Computed values

Crystal & Symmetry & System & observed & Functional & Cell volume per atom [Å3/atom] \\
\hline
Bi3AlSe6 & R3m & - & - & GFN1-xTB (tight binding) & 24.4 \\
Y4Fe4B3C & I4mm & - & - & HSE06 & 15.8 \\
SrCaZnBi2 & Cmc21 & - & - & PET-OMat-S (machine-learned potential) & 32.1 \\
Zn2SSe & P3m1 & at 4 GPa & - & PET-MAD-S 1.6+D3(BJ) (machine-learned potential) & 19.8 \\
Mg3MoO6 & R3 & - & - & r2SCAN & 10.5 \\
BaScAu2Ga2 & P-3m1 & - & - & r2SCAN+SOC & 23.0 \\
In5As4Sb & R3m & at 1 GPa & - & HSE06 & 29.3 \\
Ti2AuNiAl2 & P-6m2 & - & - & PET-OMat-S (machine-learned potential) & 15.3 \\
NbTe2Br2 & P-1 & +1.5% biaxial strain in the (001) plane & - & PET-OMat-S+D3(BJ) (machine-learned potential) & 28.8 \\
CsRbK2Au2Sb2 & Pm & -0.5% biaxial strain in the (001) plane & - & r2SCAN & 37.3 \\
ZrGeO4 & Cmmm & -2.25% biaxial strain in the (010) plane & unstrained ZrGeO4 (I41/a): volume 10.41 Å³/atom (diffraction) & rigid-ion Morse (force field) & 10.6 \\
GaAl3P2Sb2 & R3m & - & - & N12 & 23.9 \\